Computed values

formula	space group	case	experiment	theory	remark	result
In2Al2P3As	R3m	+3% biaxial strain in the (0001) plane	-	GFN1-xTB (tight binding)	without LO-TO splitting	highest Γ-point phonon frequency 379 cm-1
In2 Ti1 Y2	Immm	-	-	TM	doubtful: it includes the strain energy of another functional's geometry	formation energy -0.30 eV/atom
Pb3Zn2SeTe4	R3m	on the lattice of Hg3Zn2SeTe4	-	DFT-PBEsol	-	lowest ω_opt(Γ) (< 0 if imaginary) -32.39 cm-1
Ga2 Gd1 Ir2	I4/mmm	+2% uniaxial strain along [001], other dimensions held	-	DFT (r2SCAN)	-	net magnetization 1.45 Bohr magnetons per atom
cubic potassium tantalate	-	+1.2% shear strain between [001] and [110]	unstrained KTaO3 (Pm-3m): smallest direct gap 4.15 eV (295 K, spectroscopic ellipsometry)	DFT (r2SCAN)	-	calculated direct gap Eg,dir 3.220 eV
Au1 Sb1 Sn1	P2_13	-	-	OFR2	doubtful	density of electronic states g(E) within roughly 0.4 eV on either side of the Fermi level 0.395 states/eV per atom
In4AlSb5	I-4m2	+2.25% shear strain between [110] and [001]	-	HISS	-	calculated Eg 1.00 eV
Ruddlesden-Popper Ba2ZrO4	-	-4.5% biaxial strain in the (001) plane	-	rigid-ion Morse (force field)	without LO-TO splitting	highest Γ-point phonon frequency 1145 cm-1